Simulation summary

orthorhombic CuAsTe in #62, wavelength: 2500, thickness: 10 / r2SCAN+rVV10 / least plasma energy over polarisations 1.76 eV / ratio of the second-greatest to the greatest of the three principal plasma energies 0.90 / reflectance at 2500 nm 53 % / plasmonic quality −ε1/ε2 at 2500 nm 0.05 / lightness L* 69 / redness a* 1
orthorhombic Au5Pd6Nd in #71 / r²SCAN / volume 17 Å³/atom
monoclinic BaNa3Ge3 in #12, spin-orbit: if heavy / linear response in r2SCAN / electron-phonon coupling λ 0.254
ThMg in Pm-3m, (210) surface / r²SCAN / surface energy 1.1 J/m2
LuFeC2 in Amm2 / r2SCAN+DMFT at 600 K with a fixed double counting / resistivity's change with a tenth of the assumed scattering rate 63 %
BaSn3O4 in P-62c / r2SCAN+rVV10 / electrons' distance to the next band at their edge 0.10 eV / holes' least distance to the next band, among the states near their edge 0.00 eV / hole mass in the lightest direction 1.07 mₑ / hole mass in the heaviest direction 1.18 mₑ / distance from the holes' edge to the other spin's 0.00 eV / holes' distance to the next band at their edge 0.00 eV
FeCoSi2 in P21 / r²SCAN / bulk modulus 233 GPa
(0 1 1)-oriented orthorhombic ordered W0.5Mo0.5C surface in #25 / r²SCAN / surface energy 3.7 J/m2
FeZrSbO6 in P312 / r2SCAN+U (remark: without scattering by spins) / lattice thermal conductivity along a at 300 K by the Boltzmann equation in r2SCAN+U 12.77 W/(m K) / lattice thermal conductivity along b at 300 K by the Boltzmann equation in r2SCAN+U 12.77 W/(m K) / lattice thermal conductivity along c at 300 K by the Boltzmann equation in r2SCAN+U 13.04 W/(m K) / lattice thermal conductivity in its best direction at 300 K by the Boltzmann equation in r2SCAN+U 13.04 W/(m K) / mean lattice thermal conductivity with one isotope of each element at 300 K by the Boltzmann equation in r2SCAN+U 12.97 W/(m K)
Lu2TeO6 in P42/mnm / r²SCAN / volume 13 Å³/atom
(3 1 -1)-oriented monoclinic Ti3Ca2O8 surface in #12 / r²SCAN / surface energy 0.7 J/m2
D019 Fe3Ge in P63/mmc, j: 1.05, double counting: fixed, bands: r2scan, kelvin: 600 / r2SCAN+DMFT at 600 K with J = 1.05 eV and a fixed double counting / resistivity's change with a tenth of the assumed scattering rate 3 % / paramagnet's power factor at 600 K by DMFT 0.2 μW/(cm K²) / paramagnet's electronic thermal conductivity at 600 K by DMFT 10.0 W/(m K)
chalcopyrite ZnSiAs2 in I-42d, donors: 5, acceptors: 5, bias: 0.6 / HSE06 with spin-orbit coupling, on the junction's k-mesh / calculated band gap of the junction's crystal, with spin-orbit coupling 1.70 eV
hexagonal Ti4InN3 in #194 / r2SCAN with the coupling to phonons / Sommerfeld coefficient γ in r2SCAN 4.70 mJ/(mol K²)
orthorhombic AlMo5V6 in #71 / r²SCAN / density 7.87 g/cm³ / energy above competing phases 15 meV/atom / cohesive energy 5.13 eV/atom / states at Fermi level 0.69 per eV per atom
Ta7Mo in P4/mmm / r2SCAN+rVV10 / volume 18 Å³/atom
Cd2Sn2As3P in C2, temperature: 300 / Boltzmann equation in PET-MAD, on a structure that the potential relaxed and DFT didn't / share of the lattice thermal conductivity that is tunnelling between modes at 300 K by the Boltzmann equation in a learned potential 0.69 % / share of the heat-carrying phonons' scattering that is by four-phonon collisions at 300 K by the Boltzmann equation in a learned potential 15.0 % / free path beyond which half of the heat is carried at 300 K by the Boltzmann equation in a learned potential 337.9 nm / lattice thermal conductivity along a at 300 K by the Boltzmann equation in a learned potential 11.13 W/(m K) / lattice thermal conductivity along b at 300 K by the Boltzmann equation in a learned potential 10.33 W/(m K) / lattice thermal conductivity along c at 300 K by the Boltzmann equation in a learned potential 9.79 W/(m K)
(10-11)-oriented rhombohedral Co3Y surface in #166 / r²SCAN / work function 2.9 eV
orthorhombic RuSi2 in #64 / r²SCAN / formation energy -0.6 eV/atom [experiment: RuSi2 (phase not stated): formation enthalpy -16 kcal/mol (298 K)]
orthorhombic ZnPtSr in #62 / r²SCAN / formation energy -0.8 eV/atom
(1 1 0)-oriented cubic IrSi surface in #198 / r²SCAN / work function 5.0 eV [experiment: IrSi (Pnma): work function 5.08 eV (photoemission in UHV)]
VFe4Co in P3m1 / r²SCAN / largest atomic moment 2.80 μB / magnetisation 1.63 T / size of the spin polarisation at Fermi level 12 %
cubic Lu2O3 in #206 / r²SCAN / formation energy -3.9 eV/atom [experiment: formation enthalpy -1878 kJ/mol, or -3.893 eV/atom (powder, 298 K, combustion calorimetry)]
rhombohedral CoTe6O13 in #148 / r2SCAN+U / bulk modulus 48 GPa